cubic PbTiO$_{3}$ [Pm$\bar{3}$m], started as Pmmm by vdW-DF-C09 -> shear modulus (Hill average) 104.6 GPa, Young's modulus (Hill average) 266.1 GPa, Poisson's ratio (Hill average) 0.272, longitudinal speed of sound in a polycrystal 6.360 km/s, transverse speed of sound in a polycrystal 3.561 km/s; vs experiment: PbTiO3 (P4mm): Young's modulus 81 GPa (298 K); PbTiO3 (phase not stated): Poisson's ratio 0.2 (approximate, ceramic with PbTiO3 main phase)
sodium lanthanum titanium oxide NaLaTi$_{2}$O$_{6}$ [Amm2] by MACE-MPA-0 (machine-learned potential) -> volume 12.0 Å³ per atom
ordered Hf$_{0.625}$Zr$_{0.375}$N [Cm] by PET-OMAD-S (machine-learned potential) -> bulk modulus 257 GPa
Ti$_{4}$CN$_{3}$ [C2/m], -0.8% uniaxial strain along [100] by PBEsol -> longest distance from C to its first shell of neighbours 2.104 Å, mean transverse strain 0.191 %
intermetallic Pt$_{2}$CuAl [I$\bar{4}$m2] by PET-MAD-S 1.6 (machine-learned potential) -> elastic constant C44 41.94 GPa, Poisson's ratio (Hill average) 0.385, longitudinal speed of sound in a polycrystal 4.215 km/s, transverse speed of sound in a polycrystal 1.825 km/s, elastic Debye temperature 254.1 K
Mg$_{2}$C$_{2}$O$_{3}$Se$_{3}$ [C2] by RPBE -> volume 21.9 Å³ per atom
gamma-Si$_{3}$N$_{4}$ [Fd$\bar{3}$m] by B3LYP -> calculated smallest direct gap 5.353 eV; vs experiment: band gap 4.8 eV (cubic spinel, powder, soft X-ray absorption and emission spectroscopy)
intermetallic NiAg [P$\bar{6}$m2] by LDA -> elastic constant C13 114.3 GPa, elastic constant C33 297.0 GPa, elastic constant C44 45.16 GPa, Poisson's ratio (Hill average) 0.352, longitudinal speed of sound in a polycrystal 4.968 km/s, transverse speed of sound in a polycrystal 2.375 km/s
ordered Sn$_{0.125}$Ge$_{0.875}$ [P$\bar{4}$3m] by LDA -> shear modulus (Hill average) 47.87 GPa, Young's modulus (Hill average) 116.0 GPa, elastic constant C11 114.8 GPa, elastic constant C12 42.96 GPa, elastic constant C44 58.00 GPa, Poisson's ratio (Hill average) 0.211
intermetallic Li$_{2}$Ag [P6/mmm] by PBE -> bulk modulus 34 GPa
As$_{2}$S$_{3}$ [C2/m], on the lattice of As2Se3 by GW (G₀W₀@PBE) -> calculated band gap 1.17 eV; vs experiment: unstrained As2S3 (amorphous): optical gap 2.34 eV (optical absorption)
lead oxide PbO, 2D sheet, +6% uniaxial strain in its plane, at right angles to a shortest lattice vector by LDA -> energy relative to the unstrained cell -0.301 meV/atom, uniaxial stress, positive in tension 0.107 N/m
barium tin titanium oxide Ba$_{2}$SnTiO$_{6}$ [P4/mmm], at 4 GPa by HSE06 -> calculated band gap 3.20 eV
rubidium strontium lead bromide Rb$_{2}$SrPbBr$_{6}$ [P2$_{1}$/c], -3.6% uniaxial strain along [100], other dimensions held by LDA -> electron effective mass 0.37 electron masses
scandium copper gallium oxide ScCu$_{2}$GaO$_{4}$ [P$\bar{3}$m1], +1.6% uniaxial strain along [0001] by MACE-MPA-0 (machine-learned potential) -> energy relative to the unstrained cell 2.793 meV/atom, uniaxial stress, positive in tension 4.527 GPa
ordered Ba$_{0.5}$Ca$_{0.5}$HfO$_{3}$ [P4/mmm] by HSE06@PBE -> calculated smallest direct gap 5.540 eV
copper silver bromide Cu$_{3}$AgBr$_{4}$ [P$\bar{4}$3m] by GFN1-xTB (tight binding) -> bulk modulus 48 GPa
silver aluminum sulfide AgAlS$_{2}$ [R3m] by WC -> energy relative to the I-42d structure 45.95 meV/atom
LaPb3 [Pm-3m] by PBEsol (remark: doubtful) -> density of states within about 0.2 eV of the Fermi level 0.664 states/eV per atom, mean Fermi velocity 5.250 10⁵ m/s
InAl4Sb5 [R3m], at 2 GPa by r2SCAN+rVV10 (remark: doubtful) -> electron effective mass 0.31 electron masses
rhombohedral BiFeO$_{3}$ [R3c], at 20 GPa by r²SCAN -> largest spin moment on one atom 3.889 μB; vs experiment: BiFeO3 (R3c): ordered moment 3.9 μB (for Fe, give or take 0.2, including the spin that spreads onto neighbouring oxygen, at 5 K, by inelastic neutron scattering, on a single crystal)
InGa4AlP6 [P3m1] by PBEsol -> volume 21.0 Å³ per atom
rutile NbO$_{2}$ [P4$_{2}$/mnm] by PBEsol -> density 5.941 g/cm³, mean distance to the nearest neighbour 2.010 Å, lattice constant a 4.920 Å, lattice constant c 2.884 Å, mean distance from the Nb site to its 6 nearest neighbours 2.042 Å; vs experiment: density 5.9 g/cm³ (rutile type), a = 4.82, c = 2.98 Å (C4 (rutile type))
In$_{2}$AlBP$_{4}$ [Cm] by HSE06@PBE -> calculated smallest direct gap 0.890 eV